Q: What does SevenNet-l3i5 (machine-learned potential) give for In3AlN2As2 [Cm]?
A: The cell volume per atom is 20.0 Å^3/atom.

Task: estimate the PET-OMAD-S (machine-learned potential) result for ordered Sn0.125Si0.875 [P-4m2].
Answer: cell volume per atom 21.6 Å^3/atom

Q: What does PET-OMat-S (machine-learned potential) give for Al2NiNd [Cmcm] (-1% strain applied along the [001] axis)?
A: The cell volume per atom is 19.0 Å^3/atom.

Task: estimate the MACE-MPA-0 (machine-learned potential) result for V2Ti2C3N [R-3m].
Answer: cell volume per atom 9.4 Å^3/atom

Task: estimate the HISS result for AgPd2Sr2 [C2/c].
Answer: cell volume per atom 25.1 Å^3/atom

Q: What does PBEsol give for Zn2Cu2Sr3As4 [P-3m1] (+2.4% (0001) biaxial strain)?
A: The cell volume per atom is 22.5 Å^3/atom.

Q: What does r2SCAN give for Ag4Ni3Co [R3m] (remark: doubtful)?
A: The cell volume per atom is 14.1 Å^3/atom.

Task: estimate the HSE06+D3 result for C7H8N4S [P2_1] (at a pressure of 2 GPa).
Answer: cell volume per atom 8.8 Å^3/atom
Experimentally, C7H8N4S (P21) at ambient pressure has a volume of 10.49 Å³/atom (296 K, diffraction).

Task: estimate the MACE-MPA-0 (machine-learned potential) result for Sr2Cu2HgO2Se2 [I4/mmm].
Answer: cell volume per atom 19.2 Å^3/atom

Task: estimate the PET-OMAD-S (machine-learned potential) result for chalcopyrite ZnSnAs2 [I-42d].
Answer: cell volume per atom 25.1 Å^3/atom
Experiment gives ZnSnAs2 (I-42d) a volume of 25.04 Å³/atom (diffraction).

Task: estimate the PET-MAD-S 1.6 (machine-learned potential) result for HfSrBaS4 [Cmmm].
Answer: cell volume per atom 26.7 Å^3/atom

Task: estimate the PET-MAD-S 1.6 (machine-learned potential) result for MoSiGe [P3_212] (-0.75% (11-20) biaxial strain).
Answer: cell volume per atom 13.9 Å^3/atom

Q: What does PET-OMAD-S (machine-learned potential) give for PbCd4S3Se2 [I4mm]?
A: The cell volume per atom is 22.1 Å^3/atom.

Q: What does PBEsol give for CuAg7 [Fmmm]?
A: The cell volume per atom is 16.1 Å^3/atom.

Q: What does PBEsol give for AlPO4 [P6422]?
A: The cell volume per atom is 14.4 Å^3/atom.
In the lab, AlPO4 (P3121) shows a volume of 12.86 Å³/atom (diffraction).

Task: estimate the HISS result for Y5NiSe4 [I4/m] (+2.4% biaxial strain in the (001) plane).
Answer: cell volume per atom 24.6 Å^3/atom